Calculated properties

| crystal | symmetry | case | theory | remark | result | experiment |
|---|---|---|---|---|---|---|
| H4NiO2F2 | C2/m | - | r2SCAN+SOC | - | magnetic moment 0.22 μB per atom | - |
| Ti2GaCuO6 | R3 | - | MACE-MPA-0 (machine-learned potential) | - | shear modulus (Hill average) 60.60 GPa; Young's modulus (Hill average) 163.0 GPa; elastic constant C11 307.2 GPa; elastic constant C12 163.6 GPa; elastic constant C13 103.5 GPa; elastic constant C33 248.6 GPa | - |
| Mg3CdSn2Se6 | P4mm | - | r2SCAN+rVV10 | - | density 4.479 g/cm³; mean distance to the nearest neighbour 2.656 Å; lattice constant a 5.153 Å; lattice constant c 12.52 Å; mean distance from the Se site to its 4 nearest neighbours 2.715 Å | - |
| Rb3K3H4Br2 | C2 | - | HSE06 | - | computed smallest direct gap 4.656 eV | - |
| CsAsO2 | P3_121 | - | r²SCAN | doubtful: the cell is unstable against strain in DFT | elastic constant C11 4.14 GPa; elastic constant C12 40.72 GPa; elastic constant C13 4.11 GPa; elastic constant C33 44.62 GPa; elastic constant C44 10.18 GPa | - |
| Pt3Fe5 | I4/mmm | on the lattice of Fe5Co3 | SCAN+rVV10 | - | density of states within about 0.2 eV of the Fermi level 0.902 states/eV per atom; spin polarisation near the Fermi level -75.05 %; largest spin moment on one atom 2.908 μB | - |
| epsilon-Bi2O3 | Pccn | -2.4% biaxial strain in the (001) plane | GGA-PBEsol | - | volume 16.8 Å³ per atom | unstrained Bi2O3 (Pccn): volume 17.62 Å³/atom (293 K, diffraction) |
| BiSnGa | I4mm | -0.5% biaxial strain in the (100) plane | r²SCAN | - | lattice constant c 12.13 Å; density 8.575 g/cm³; mean distance to the nearest neighbour 3.057 Å; shortest distance from Bi to its first shell of neighbours 3.144 Å; longest distance from Bi to its first shell of neighbours 3.581 Å; strain normal to the (100) plane 0.504 % | - |